## lanthanum monosilicide (Cmcm, #63), at the lattice parameters of YbSi
PBEsol results
mean density of states in a window of roughly ±0.2 eV centred on E$_F$: 0.734 states/eV per atom
mean carrier speed at the Fermi energy: 3.707 10⁵ m/s

## Ta$_5$VN$_6$ (P-6, #174), uniaxially strained by +1% along [1-100], zero transverse strain
PBEsol results
mean density of states in a window of roughly ±0.4 eV centred on E$_F$: 0.184 states/eV per atom
energy relative to the unstrained structure: 1.698 meV/atom
uniaxial stress (+ tensile, − compressive): 5.269 GPa

## ordered Ba$_{0.5}$Sr$_{0.5}$TiO$_3$ (Imm2, #44)
MACE-MPA-0 (machine-learned potential) results
cell volume per atom: 12.9 Å³ per atom

## Sr$_2$CoWS$_6$ (Fm-3m, #225)
PBE results
mean density of states in a window of roughly ±0.2 eV centred on E$_F$: 0.475 states/eV per atom
spin polarisation in the vicinity of the Fermi level: -8.68 %
highest spin moment of any atom: 1.194 μB

## beta-Si3N4 (P63/m), started as P63/m
rSCAN results
remark: doubtful: it includes the strain energy of another functional's geometry
energy per atom referenced to the I-43d structure: -97.50 meV/atom

## ordered Ga$_{0.5}$Al$_{0.5}$N (Cm, #8), biaxial ε$_∥$ = -1.2%, (100) plane
PBE results
unit cell dimension a: 11.68 Å
b: 3.136 Å
unit cell dimension c: 5.425 Å
density ρ: 4.710 g/cm³
average nearest-neighbor distance: 1.905 Å
min. N–1NN distance: 1.884 Å

## Pd$_3$Au$_3$Sn$_2$ (R-3m, #166)
PBE results
E$_f$: -0.24 eV/atom

## PbHgSTe (P3m1, #156), at the lattice parameters of CdHgSTe
PET-OMat-S (machine-learned potential) results
remark: without LO-TO splitting
highest Γ-point phonon frequency: 189 cm-1

## wilkmanite (trinickel tetraselenide) (C2/m, #12)
LAK results
mean density of states in a window of roughly ±0.2 eV centred on E$_F$: 0.551 states/eV per atom

## WSSe, sheet
MACE-MPA-0 (machine-learned potential) results
average in-plane Young's modulus of the sheet: 122.7 N/m

## ordered InSe$_{0.5}$S$_{0.5}$ (P-6m2, #187)
vdW-DF-C09 results
frequency of the lowest Γ-point optical mode (negative values denote imaginary frequencies): 23.17 cm-1

## CuInSSe (R3m, #160), uniaxially strained by +1% along [11-20], zero transverse strain
PBEsol results
remark: doubtful: the gap is so narrow that the bands may be crossed or inverted
theoretical E$_{gap}$: 0.02 eV
lab value: unstrained CuInSSe (alloy, I-42d): band gap = 1.2 eV